First-principles data

compound, symmetry, system, functional, result, observed
LiMnGe2O6, C2/c, -, r2SCAN, volume 11.2 A^3/atom, -
strontium manganese silicide SrMn2Si2, I4/mmm, "double counting: fixed, kelvin: 600", PBEsol+DMFT at 600 K with a fixed double counting, "minimum of the magnetic-ion character at the VBM and at the CBM (DMFT, 0 if gapless or if the gap is set by a wide band) 0.0 %", -
Mn-Cu-Al compound Mn2Cu5Al, P4/mmm, -, r2SCAN, heat of formation -0.11 eV atom⁻¹, -
cubic ScB12, -, -, PBE, volume 7.8 A^3/atom, volume = 7.80 Å³/atom (diffraction)
francium iron chloride Fr3FeCl5, Cmcm, -, r2SCAN+U+rVV10, ρ 5.17 g/cm³; decomposition energy ΔE_d (compound minus competing phases) 47 meV/atom, -
Rb2CdSe2O6, R-3m, -, HSE06, computed min. direct gap 5.64 eV; ρ 4.65 g/cm³; decomposition energy ΔE_d (compound minus competing phases) -15 meV/atom, "band gap = 4.75 eV (powder, UV-vis diffuse reflectance)"
hexagonal diamond Si, P63/mmc, -, r2SCAN, total magnetic moment per atom 0.00 μ_B/atom, -
Cs-Ba-Pb-Bi compound CsBa3PbBi, Pmc21, -, r2SCAN+rVV10, total magnetic moment per atom 0.00 μ_B/atom, -
strontium copper iron oxide SrCuFe2O5, Cmcm, -, r2SCAN+U, computed electronic band gap 1.12 eV, -
Ta2CN, P4/mmm, -, r2SCAN, bulk modulus 347 GPa, -
K5Na7O6, C2, -, r2SCAN, ρ 2.45 g/cm³; decomposition energy ΔE_d (compound minus competing phases) 61 meV/atom, -
cesium cobalt selenide CsCo2Se2, I4/mmm, -, r2SCAN, ρ 5.81 g/cm³; decomposition energy ΔE_d (compound minus competing phases) 68 meV/atom; cohesion energy 3.65 eV atom⁻¹, -
Zr-Ni-Ga compound Zr2NiGa8, P4/mmm, -, r2SCAN, elastic shear modulus 43.5 GPa; Young's modulus 115 GPa, -
lutetium silver telluride LuAgTe2, P3m1, -, r2SCAN+rVV10, ρ 7.36 g/cm³; decomposition energy ΔE_d (compound minus competing phases) 40 meV/atom; cohesion energy 4.15 eV atom⁻¹, "density = 8.06 g/cm³ (trigonal, CuScS2 type, X-ray)"
manganese nickel arsenide Mn5Ni3As4, Pm, -, r2SCAN, bulk modulus 103 GPa, -
platinum titanium oxide PtTi2O6, P-31m, -, r2SCAN+rVV10, bulk modulus 70 GPa, -